| Compound | Space group | Case | measured | Method | Result |
|---|---|---|---|---|---|
| Na6Si3OS8 | P21/c | - | Na6Si3OS8 (monoclinic): band gap = 3.57 eV | r²SCAN | calculated band gap 4.1 eV |
| H₃InO₃ | No. 148 | geometry: r2SCAN | H3InO3 (Im-3): band gap = 5.15 eV | HISS | calculated Eg^dir 5.78 eV |
| NaCrSi2O6 | C2/c | - | ordered moment = 2.3 μB (for Cr) | vdW-DF3-opt2 | spin magnetic moment of Cr 2.34 μ_B |
| Pb2O3 | P21/c | - | formation enthalpy = -491.7 kJ/mol, or -1.019 eV/atom (298 K) | LAK | ΔEf -1.1 eV atom⁻¹ |
| Ni₃O₆Te | No. 146 | - | volume = 10.34 Å³/atom (diffraction) | B3LYP | cell volume per atom 11 Å³ per atom |
| hexagonal Si₂Ta | - | - | volume = 14.47 Å³/atom (diffraction) | rev-vdW-DF2 | cell volume per atom 15 Å³ per atom |
| AlB2-type VB2 | P6/mmm | - | volume = 7.93 Å³/atom (295 K, diffraction) | PBE+D3 | cell volume per atom 8 Å³ per atom |
| Magnéli phase V5O9 | P-1 | - | formation enthalpy = -3380.4 kJ/mol (298 K) | PBE+U | ΔEf -2.5 eV atom⁻¹ |